First-principles data

rhombohedral MnS6Y2Zr (R3), -1.6% biaxial strain parallel to (10-10) | r2SCAN | calculated bandgap energy: 1.59 eV
MgPbZn2Se2S2 (Cm), on the lattice of MgHgZn2Se2S2 | HISS+SOC | calculated bandgap energy: 1.55 eV
trigonal HgSe7TeZn7 (P3m1), -2% uniaxial strain parallel to [0001] | PBE0 | calculated bandgap energy: 1.93 eV
trigonal NiO6SSr (P312) | GW (G0W0@PBE) | calculated bandgap energy: 2.40 eV
rhombohedral Cu3Pt2 (R-3m) | HSE12s | calculated bandgap energy: 0.00 eV
monoclinic Ge2SeSn2Te3 (Pm) | HSE06 | calculated bandgap energy: 0.71 eV
Mg6PbO8 (Fm-3m) | HSE06 | calculated bandgap energy: 3.93 eV
monoclinic AgNi2Pd6Sn3 (C2/m) | BLYP | calculated bandgap energy: 0.00 eV
rhombohedral BiNaO6RuSb (R3), +1.2% biaxial strain parallel to (0001) | optPBE-vdW | calculated bandgap energy: 0.00 eV
trigonal Hf2LiN3 (P-3m1) | HSE06 | calculated bandgap energy: 2.94 eV
SrNiAgSi (R3m) | PBEsol+DMFT | calculated bandgap energy: 0.00 eV
wurtzite MgSe (P63mc), -2.25% uniaxial strain along [1-100] | GLLB-SC | calculated bandgap energy: 5.04 eV; vs expt.: unstrained MgSe (zinc blende, F-43m): band gap = 4.05 eV (300 K)
rhombohedral Be2S7Zn5 (R3m), +3% biaxial strain in (0001), no Poisson relaxation | r2SCAN+rVV10 | calculated bandgap energy: 2.93 eV
triclinic C6H2B2Cl2S4 (P-1), under 2 GPa | HSE06+D3 | calculated bandgap energy: 3.68 eV
hexagonal FeGe2Mg6 (P-62m) | LDA | calculated bandgap energy: 0.00 eV
tetragonal magnesium tungstate (I41/a) | TASK | calculated bandgap energy: 3.94 eV; vs expt.: MgWO4 (wolframite, monoclinic, P2/c): band gap = 4.06 eV